First-principles data

## Ti5NbC3 (C2/m)
r²SCAN results
calculated bandgap energy: 0.00 eV

## LaAsO3 (P21/m), (11-1) surface
r²SCAN results
remark: on (11−1), next to La and O
energy barrier for H<sub>2</sub> dissociation from the molecularly adsorbed state (r²SCAN): 1.75 eV
r2SCAN H<sub>2</sub>(g) dissociative chemisorption barrier: 1.654 eV
final-state energy for H<sub>2</sub> dissociation onto adjacent sites (r2SCAN): 1.43 eV
r2SCAN transition-state energy for H<sub>2</sub> dissociation: 1.65 eV

## Ca<sub>4</sub>Al<sub>2</sub>N (I4<sub>1</sub>/amd, #141)
r²SCAN results
mass density: 2.27 g/cm³
E<sub>compound</sub> − E<sub>competing</sub> phases: -3 meV/atom
atomisation energy per atom: 3.48 eV atom⁻¹
Fermi-level density of states: 0.27 per eV per atom

## triclinic RuZr3Ba2F20 (P1, No. 1)
r²SCAN results
B<sub>0</sub>: 37 GPa

## Hf<sub>3</sub>Ta<sub>2</sub>Ge<sub>3</sub> (P6<sub>3</sub>/mcm, #193), (11-22) slab
GGA-PBEsol results
work function: 4.03 eV

## TmMnGe (Pnma, #62)
r²SCAN results
enthalpy of formation: -0.71 eV atom⁻¹

## Tb<sub>2</sub>NCl<sub>2</sub> (P-3m1, #164)
vdW-DF3-opt2 results
enthalpy of formation: -2.20 eV atom⁻¹

## Hf<sub>8</sub>C<sub>4</sub>N (R-3m, #166), dilute-limit Sr incorporation
r²SCAN results
ΔH<sub>sol</sub>(Sr on Hf site): 3.09 eV
solution energy of Sr on the Hf site at saturation: 3.09 eV
misfit volume of substitutional strontium on the hafnium sublattice: 10.2 Å^3

## CaAgPO<sub>4</sub> (Cmcm, #63)
r²SCAN results
V/N: 12.8 Å³ per atom

## LiBaAs (P-6m2, #187)
r2SCAN+rVV10 results
enthalpy of formation: -1.15 eV atom⁻¹

## Zr<sub>2</sub>PI<sub>2</sub> (P-3m1, #164)
r2SCAN+D4 results
B<sub>0</sub>: 35 GPa

## BaAgO<sub>2</sub> (P4/mmm, #123)
r²SCAN results
V/N: 16.7 Å³ per atom

## wurtzite GaN (P63mc)
r2SCAN+rVV10 results
enthalpy of formation: -0.71 eV atom⁻¹
experimental value: formation enthalpy -130 kJ/mol (a quantity whose measured values have been debated)

## Sr<sub>3</sub>In<sub>2</sub>O<sub>6</sub> (Pmc2<sub>1</sub>, #26)
r²SCAN results
B<sub>0</sub>: 112 GPa

## zinc-blende boron phosphide (F-43m, #216), phosphorus-site carbon
the study of a defect (r2SCAN, against HSE06's band edges) results
E<sub>form</sub> (mid-gap Fermi level, growth conditions favoring the defect): 1.49 eV

## ruthenium diselenide (Pa-3, #205), (210) slab
r2SCAN+rVV10 results
surface energy per unit area: 1.61 J/m^2

## cadmium metal (Fm-3m, #225), (111) slab
r2SCAN+rVV10 results
work function: 4.03 eV
experimental value: Cd (hcp, P63/mmc): work function 4.08 eV

## NiSeO<sub>4</sub>·H<sub>2</sub>O (C2/c, #15)
r2SCAN+U results
maximum local magnetic moment: 1.72 Bohr magnetons
magnetisation μ<sub>0M</sub>: 0.00 T
FM stabilisation energy against the most favourable competing order: -4 meV per magnetic atom

## Tb<sub>5</sub>Pd<sub>2</sub>Sb (I4/mcm, #140)
r²SCAN results
remark: 4f moments left out
magnetic moment: 0.00 μB per atom

## CaCd<sub>2</sub>P<sub>2</sub> (P-3m1, #164)
HSE results
calculated smallest direct band-gap energy E<sub>g</sub>,dir: 1.65 eV
calculated E<sub>g</sub>^SOC: 1.63 eV
experimental value: band gap 1.58 eV (powder, photoluminescence)

## BaCaPrBiO<sub>6</sub> (P-1, #2)
r²SCAN results
enthalpy of formation: -2.54 eV atom⁻¹

## Ti2NbGa (Cmcm)
r²SCAN results
enthalpy of formation: -0.36 eV atom⁻¹

## HfGa<sub>8</sub>C<sub>7</sub> (R-3m, #166)
HSE results
V/N: 12.3 Å³ per atom

## KPrMo2O8 (C2/c)
HSE results
remark: 4f levels left out
calculated smallest direct band-gap energy E<sub>g</sub>,dir: 4.94 eV
calculated E<sub>g</sub>^SOC: 4.83 eV